[HSE] Hg2ZnSeTe2 in Cm: calculated lowest direct band-gap energy E_dir = 0.471 eV
[vdW-DF-cx] ordered Si0.5Ge0.5 in Pmma, (001) surface, H-passivated thin film, t = 16.6 Å: calculated lowest direct band-gap energy E_dir = 0.815 eV
[HSE06+D3] GaSe2 in P-1, sheet, 4 layers: calculated lowest direct band-gap energy E_dir = 1.408 eV, hole conductivity effective mass (directional harmonic mean) = 1.889 m_e
[HSE] Ba2Bi2O2Te3 in C2/m: calculated lowest direct band-gap energy E_dir = 1.763 eV, hole conductivity effective mass (directional harmonic mean) = 0.315 m_e
[HSE] In2Al3P4Sb in R3m, (11-20) surface, 6.1 Å film: calculated lowest direct band-gap energy E_dir = 0.840 eV
[HSE] KCd2Zn2As3 in R-3m, (11-20) surface, slab thickness = 6.3 Å: calculated lowest direct band-gap energy E_dir = 1.140 eV
[GW (G₀W₀@r²SCAN)] wolframite-type ScTaO4: calculated lowest direct band-gap energy E_dir = 6.100 eV
[LDA] Sc2S3 in Fddd, (010) surface, 5.1 Å film: calculated lowest direct band-gap energy E_dir = 1.578 eV [experiment: bulk Sc2S3 (Fddd): band gap 2.8 eV]
[HSE] LaSF in P-6m2, (11-20) surface, slab thickness = 8.2 Å: calculated lowest direct band-gap energy E_dir = 3.010 eV [experiment: bulk LaSF (P4/nmm): band gap 2.71 eV (powder, diffuse reflectance)]
[PBEsol+D3(BJ)] SrCF in C2/m: calculated lowest direct band-gap energy E_dir = 3.687 eV
[HSE] ordered Hg0.5Zn0.5O in I-42d, (110) surface, slab thickness = 8.8 Å: calculated lowest direct band-gap energy E_dir = 2.650 eV
[LDA] HfSn2S2Se4 in C2/m, two-dimensional structure, 1 ML: calculated lowest direct band-gap energy E_dir = 0.672 eV
[HSE] K2CdSnS4 in C2: calculated lowest direct band-gap energy E_dir = 3.017 eV, hole conductivity effective mass (directional harmonic mean) = 1.008 m_e
[HSE] CsNaPtAs2 in Cmcm, (100) surface, slab thickness = 6.8 Å: calculated lowest direct band-gap energy E_dir = 1.196 eV
[HSE] RuNbO4 in P-421m, (001) surface, slab thickness = 11.5 Å (remark: doubtful): calculated lowest direct band-gap energy E_dir = 0.695 eV
[r²SCAN+D3(BJ)-ATM] AgBSe2 in I-42d, (110) surface, slab thickness = 6.0 Å: calculated lowest direct band-gap energy E_dir = 1.971 eV
[sX-LDA] ordered Rb0.5Na2.5As in Immm (remark: doubtful: the gap is so narrow that the bands may be crossed or inverted): calculated lowest direct band-gap energy E_dir = 0.047 eV
[HSE] BaMgBiH in P3m1, (11-20) surface, slab thickness = 12.0 Å: calculated lowest direct band-gap energy E_dir = 1.763 eV
[HSE] ordered In0.6Al0.4Sb in Imm2, (100) surface, slab thickness = 4.5 Å: calculated lowest direct band-gap energy E_dir = 1.899 eV
[HSE] MgYCuP2 in P3m1, (11-20) surface, slab thickness = 16.0 Å: calculated lowest direct band-gap energy E_dir = 1.575 eV
[r²SCAN] CaMgGe in Pnma: calculated lowest direct band-gap energy E_dir = 0.273 eV
[GW (G₀W₀@r²SCAN)] ZnBi2F12 in P-1: calculated lowest direct band-gap energy E_dir = 5.566 eV
[r²SCAN+D3(BJ)] Pd2Se3 in Cmcm, two-dimensional structure, 3 monolayers: calculated lowest direct band-gap energy E_dir = 0.528 eV
[HSE] SrTeO4 in C2/c, (001) surface, 4.1 Å film: calculated lowest direct band-gap energy E_dir = 3.288 eV
[OFR2] La3CuO6, (110)-oriented film, slab thickness of about 10 Å, indexed in the ordered cell, O atoms nearest the surface replaced with S: calculated lowest direct band-gap energy E_dir = 0.580 eV
[TASK] CsAg3Se2 in C2/m, (100) surface, slab thickness = 22.8 Å: calculated lowest direct band-gap energy E_dir = 1.005 eV
[rVV10] InClBr2 in P1: calculated lowest direct band-gap energy E_dir = 2.225 eV
[HISS] ordered Cd0.25Zn0.75Se0.5Te0.5 in Cm, (010) surface, slab thickness = 6.3 Å: calculated lowest direct band-gap energy E_dir = 3.122 eV
[HSEsol+SOC] Y2LuScO6 in P-6m2, (11-20) surface, 5.4 Å film: calculated lowest direct band-gap energy E_dir = 3.843 eV
[r²SCAN] Pb4SnSSe4 in R3m: calculated lowest direct band-gap energy E_dir = 0.414 eV
[HSEsol] AgSbS2 in P2/c, (001) surface, slab thickness = 16.2 Å: calculated lowest direct band-gap energy E_dir = 1.449 eV [experiment: bulk AgSbS2 (miargyrite, monoclinic, Cc): band gap 1.72 eV (powder, diffuse reflectance spectroscopy)]
[HISS+SOC] ordered CdS0.8Se0.2 in I-4, (100) surface, slab thickness = 18.6 Å: calculated lowest direct band-gap energy E_dir = 2.086 eV